Calculated properties

Within PET-MAD-S 1.6 (machine-learned potential), the (11-20) surface of AgAl3 (space group P-6m2) (4.3 Å film) is found to have an E_surf of 1.0 J/m².
The (010) surface plane of indium aluminum gallium phosphide (In2AlGaP4) (space group No. 8) (8.1 Å film) was studied in r2SCAN meta-GGA, where its calculated minimum direct energy gap equals 1.964 eV.
Within PBE+D3(BJ), the (110) surface plane of lanthanum diantimonide (LaSb2) (space group No. 64) (9.0 Å film) (remark: doubtful: it includes the strain energy of another functional's geometry) is found to have an E_surf of 1.1 J/m².
a fcc lanthanum metal(001) slab (space group No. 225) (15.3 Å film) was studied in DFT (PBEsol), where its E_surf equals 0.8 J/m².
Within DFT (PBE), an ordered Hf0.5Zr0.5Si(010) slab (space group No. 11) (7.6 Å film) is found to have a workfunction of 3.6 eV.
The (110) surface of CuAlTe2 (space group I-42d) (8.5 Å film) was studied in DFT (PBEsol), where its EA equals 4.2 eV.
Within optB86b-vdW, the (11-20) surface of PdZnAl4 (space group R-3m) (8.3 Å film) (remark: doubtful: it includes the strain energy of another functional's geometry) is found to have an E_surf of 1.3 J/m².
The neutral Va_N defect (site 3 of 6) in gallium aluminum nitride (GaAl2N3) (space group No. 156) (48-atom cell) was studied in DFT (PBEsol) (remark: doubtful: the moment doesn't fit the electron count, so bands are partly filled on this k-mesh), where its total spin magnetic moment of the cell equals 0.500 μ_B and its maximum site-projected spin moment equals 0.043 μ_B.
LiI (space group Fm-3m) was studied in r2SCAN meta-GGA, where its average volume per atom equals 27 A^3/atom. Measurements on it find a volume of 27.00 Å³/atom (diffraction).
Within SevenNet-l3i5 (machine-learned potential), the As_Ge defect in calcium gallium germanide (CaGaGe) (space group No. 194) (1 in 12) is found to have a substitution energy of -0.4 eV.
Within PBE+D3(BJ), the neutral Va_Se defect (site 2 of 3) in Bi2Sb2Se3Te3 (space group No. 8) (30-atom cell, from the pure elements) is found to have a formation energy E_f of 2.1 eV.
Within DFT (PBE), an α-titanium(11-20) slab (space group No. 194) (10.3 Å film) is found to have an E_surf of 1.9 J/m². Measurements on Ti (P63/mmc) find a mean surface energy of 1.7 J/m².